Calculated properties

Crystal & Symmetry & Case & experiment & Method & Remark & Result \\
\hline
AlB2N3 & No. 119 & - & - & PBE & - & Debye temperature from elastic constants 1368 K \\
Cu3Au-type TiZn3 & - & - & - & PW91 & - & calculated E_gap 0.00 eV \\
tetragonal H2Ti & - & applied [001]–[110] shear of +2.25% & - & PBEsol & - & ⟨dNN⟩ 1.891 Å; d_min(Ti–first shell) 1.891 Å; largest Ti–ligand distance in the first coordination shell 1.900 Å \\
famatinite Cu3S4Sb & No. 121 & applied [110]–[001] shear of +1.5% & - & r²SCAN & - & mean density of states in a window of roughly ±0.2 eV centred on EF 0.143 states/eV per atom; elastic strain energy 0.575 meV per atom; τ 0.626 GPa \\
Al-Cu compound AlCu & No. 166 & - & AlCu (C2/m): volume 14.03 Å³/atom (diffraction) & PBEsol & - & average volume per atom 13.3 A^3/atom \\
Ag-Sn compound AgSn3 & No. 164 & - & - & PBEsol & doubtful: the cell is unstable against strain in DFT & elastic constant C11 68.55 GPa; elastic constant C12 61.23 GPa; elastic constant C13 47.32 GPa; elastic constant C33 99.34 GPa; elastic constant C44 -12.01 GPa \\
cubic Na3SbSe4 & I-43m & +0.5% biaxial strain in the (001) plane & unstrained Na3SbSe4 (I-43m): volume 26.38 Å³/atom (diffraction) & PBEsol & - & average volume per atom 25.5 A^3/atom \\
vanadium molybdenum nitride VMoN2 & No. 44 & - & - & r²SCAN & without LO-TO splitting & highest phonon wavenumber at q = 0 (without LO–TO splitting) 643 cm-1 \\
AlB2-type B2Hf & No. 191 & at a pressure of 10 GPa & - & PBE & - & mean density of states in a window of roughly ±0.2 eV centred on EF 0.097 states/eV per atom; free-carrier plasma energy averaged over all directions 4.827 eV; ħω_p,ab 4.909 eV; c-axis unscreened plasma energy 4.661 eV; product of resistivity and electron mean free path, averaged over directions 21.09 10⁻¹⁶ Ω m²; ab-plane ρ × λ 20.47 10⁻¹⁶ Ω m² \\
rock-salt BrRb & No. 225 & - & volume 40.65 Å³/atom (diffraction) & PBE & - & average volume per atom 43.2 A^3/atom \\
ordered In0.5Al0.5N & No. 156 & - & - & PBE & - & average volume per atom 13.3 A^3/atom \\
SiSn & P-6m2 & +0.75% biaxial strain in the (0001) plane & - & PBEsol & - & bulk modulus 58 GPa \\